{"formula": "Ti₂Ca₃O₇", "sg": "Cmc2₁", "xc": "r2SCAN meta-GGA", "clamped-ion permittivity ε_∞ computed with the r2SCAN functional": 4.87}
{"formula": "TiBi₈F₆", "sg": "P2₁/m", "case": "(001) facet", "xc": "r2SCAN meta-GGA", "remark": "perhaps lowered by a distortion", "surface energy γ [J/m²]": 0.13}
{"formula": "Bi₂SrNa₄", "sg": "R3̄m", "xc": "QSGW", "QSGW direct band gap [eV]": 1.15}
{"formula": "Mo₂NaKO₄", "sg": "P6₃/mmc", "xc": "r2SCAN+U", "formation energy [eV atom⁻¹]": -1.95}
{"formula": "Nb₅Hf", "sg": "P3̄m1", "xc": "r2SCAN+rVV10", "formation energy [eV atom⁻¹]": 0.04}
{"formula": "Al₂Cd₄Ba", "sg": "I4/mmm", "xc": "r2SCAN meta-GGA", "average volume per atom [Å³/atom]": 23.9}
{"formula": "Cu₂Pd₂Li", "sg": "R3̄m", "xc": "r2SCAN meta-GGA", "theoretical energy band gap [eV]": 0.00}
{"formula": "germanium(II) telluride", "sg": "P6₃mc", "xc": "r2SCAN+rVV10", "average volume per atom [Å³/atom]": 33.6, "measured": "GeTe (Fm-3m): volume 27.16 Å³/atom (diffraction)"}
{"formula": "AlCuSi₂As₄", "sg": "Pc", "xc": "r2SCAN meta-GGA", "rigidity modulus [GPa]": 49, "Young modulus [GPa]": 123}
{"formula": "cubic boron monoarsenide", "sg": "F4̄3m", "case": "carriers: electrons", "xc": "a model fitted to full electron-phonon transport (PBEsol, on bands fitted to HSE06's, with spin-orbit coupling)", "optimal orientation-averaged n-type S²σ from a model fitted to full e-ph matrix elements [μW/(cm K²)]": 180}
{"formula": "AlAgSeS", "sg": "Cc", "xc": "PBEsol, with HSE06's band energies", "acoustic-phonon contribution to the hole resistivity, to the nearest 5% [%]": 5, "τ_m (holes) [fs]": 10, "μ_p along the axis of maximum hole mobility, from full matrix elements [cm²/(V s)]": 25, "absolute value of the Seebeck coefficient S at p = 10¹⁸ cm⁻³ (p-type, same model) [μV K⁻¹]": 580, "hole density-of-states effective mass (HSE06 bands) [m_0]": 2.48, "hole mobility weighted by the density-of-states effective mass to the power 3/2 [cm²/(V s)]": 56}
{"formula": "Nb₄SnBa₆O₁₈", "sg": "R3̄m", "xc": "HSE06 hybrid DFT", "theoretical E_g^dir [eV]": 4.77}
{"formula": "Rh₃TbB₂", "sg": "P6/mmm", "xc": "r2SCAN+rVV10", "spin polarization of the current (negative for minority spin) [%]": 0.00, "root-mean-square Fermi speed ⟨v_F²⟩^(1/2) [10⁵ m/s]": 5.95, "minimum directional plasma frequency [eV]": 3.00, "product of bulk resistivity and electron mean free path [10⁻¹⁶ Ω m²]": 12.3, "minimum ρλ over the transport axes [10⁻¹⁶ Ω m²]": 5.7, "ρλ figure of merit along the least favorable axis [10⁻¹⁶ Ω m²]": 28.8}
{"formula": "BeZnO₂", "sg": "I4̄2d", "case": "temperature: 300, mass of: Be, mass: 65.4", "xc": "Boltzmann equation in r2SCAN, with Be's mass set to 65.4", "κ_l,avg (300 K, BTE, r2SCAN, mass of one element modified) [W m-1 K-1]": 29.77, "phonon thermal conductivity κ_ph in the highest-κ direction at 300 K, from the Boltzmann equation with r2SCAN and a modified mass for one element [W m-1 K-1]": 31.67, "smallest principal component of the lattice thermal conductivity tensor at 300 K from the Boltzmann transport equation with r²SCAN and a modified mass for one element [W m-1 K-1]": 25.96, "lattice thermal conductivity anisotropy κ_max/κ_min at 300 K with one element's mass changed (BTE, r2SCAN)": 1.22, "direction-averaged κ_L at 300 K without isotope scattering (r2SCAN phonon BTE, modified atomic mass for one element) [W m-1 K-1]": 31.06, "r²SCAN BTE mode-averaged phonon linewidth normalized by frequency at 300 K with mass substitution on one element [%]": 1.21}
{"formula": "Hf3Te4", "sg": "P63/m", "xc": "r2SCAN+rVV10", "mass per unit volume [g/cc]": 8.63, "energy above the convex hull of competing phases [meV/atom]": 15, "cohesive energy [eV atom⁻¹]": 5.17, "Fermi-level density of states [per eV per atom]": 0.33}
{"formula": "calcium indium oxide", "sg": "Fd3̄m", "xc": "r2SCAN meta-GGA", "formation energy [eV atom⁻¹]": -2.25}
{"formula": "TlNbO2F2", "sg": "Pc", "case": "start: r²SCAN", "xc": "G₀W₀@r2SCAN", "minimum over k of E_c(k) − E_v(k) in r2SCAN-based G0W0 [eV]": 4.70, "minimum direct gap minus fundamental gap from G0W0 on top of r2SCAN [eV]": 0.00}
{"formula": "Sc₃Y₂Se₅", "sg": "P3m1", "xc": "r2SCAN meta-GGA", "bulk modulus B_0 [GPa]": 86}
{"formula": "Ti₄Co₃CaO₁₂", "sg": "R3", "xc": "r2SCAN+U, with HSE06's ε∞", "highest zone-centre vibrational frequency including the LO shift [cm⁻¹]": 802, "highest principal index of refraction": 2.37}
{"formula": "Be4TeSe3", "sg": "I-42m", "xc": "DD-RSH-CAM with spin-orbit coupling", "theoretical minimum direct energy gap less the fundamental gap with the dielectric-dependent range-separated hybrid DD-RSH-CAM [eV]": 0.00}
{"formula": "layered LiCrO2", "sg": "R-3m", "case": "temperature: 300", "xc": "Boltzmann equation in r2SCAN+U", "remark": "without scattering by spins", "average κ_lat (r2SCAN+U, 300 K) [W m-1 K-1]": 15.2, "lowest directional κ_L at 300 K (r2SCAN+U, phonon BTE) [W m-1 K-1]": 5.29, "ratio of κ_ph along the most conductive direction to that along the least conductive (300 K, Boltzmann equation, r²SCAN+U)": 3.80}
{"formula": "GaY₄S₃", "sg": "Pm3̄m", "xc": "r2SCAN meta-GGA", "average volume per atom [Å³/atom]": 22.3}
{"formula": "Bi₂In₂Na₂Sb₅As", "sg": "Pm", "xc": "r2SCAN meta-GGA", "magnetic moment [μB/atom]": 0.00}
{"formula": "Bi₂MgCs₄", "sg": "I4/mcm", "xc": "r2SCAN meta-GGA", "bulk modulus B_0 [GPa]": 9}
{"formula": "InCrO3", "sg": "R-3", "xc": "r2SCAN meta-GGA", "mass per unit volume [g/cc]": 6.38, "energy above the convex hull of competing phases [meV/atom]": 49, "cohesive energy [eV atom⁻¹]": 4.98}
{"formula": "HfMgN₂", "sg": "R3̄m", "case": "temperature: 300", "xc": "Boltzmann equation in PET-MAD, on a structure that the potential relaxed and DFT didn't", "mean lattice thermal conductivity κ_L at 300 K (BTE, machine learning potential) [W m-1 K-1]": 18.25, "largest eigenvalue of the κ_l tensor at 300 K (MLIP + BTE) [W m-1 K-1]": 20.53, "lattice thermal conductivity along the least conductive direction at 300 K (BTE, machine-learned potential) [W m-1 K-1]": 13.71, "anisotropy factor κ_lat(max)/κ_lat(min) at T = 300 K from the BTE with MLIP force constants": 1.50, "κ_L,avg (300 K, isotopically pure, BTE, MLIP) [W m-1 K-1]": 18.55, "mean frequency-normalised phonon linewidth at 300 K from MLIP-based Boltzmann transport [%]": 1.83}
{"formula": "Sn₅Pt₄Zr₄ScLi", "sg": "R3m", "xc": "r2SCAN meta-GGA", "formation energy [eV atom⁻¹]": -0.98}
{"formula": "L12 Ni₃Mn", "sg": "Pm3̄m", "xc": "r2SCAN, Reuss's bound at 300 K", "Reuss bulk modulus K_R at 300 K (r2SCAN) [GPa]": 178.8}
{"formula": "CdBi2", "sg": "P21/c", "xc": "r2SCAN+rVV10", "average volume per atom [Å³/atom]": 30.6}
{"formula": "silicon monophosphide", "sg": "I4/m", "xc": "r2SCAN meta-GGA", "formation energy [eV atom⁻¹]": -0.15, "measured": "SiP (Cmc21): formation enthalpy -61.9 kJ/mol (298 K)"}
{"formula": "bismuth iron oxide", "sg": "Pna2₁", "xc": "r2SCAN+U", "formation energy [eV atom⁻¹]": -1.53}
{"formula": "ZnCdI₄", "sg": "I4₁cd", "xc": "r2SCAN meta-GGA", "formation energy [eV atom⁻¹]": -0.71}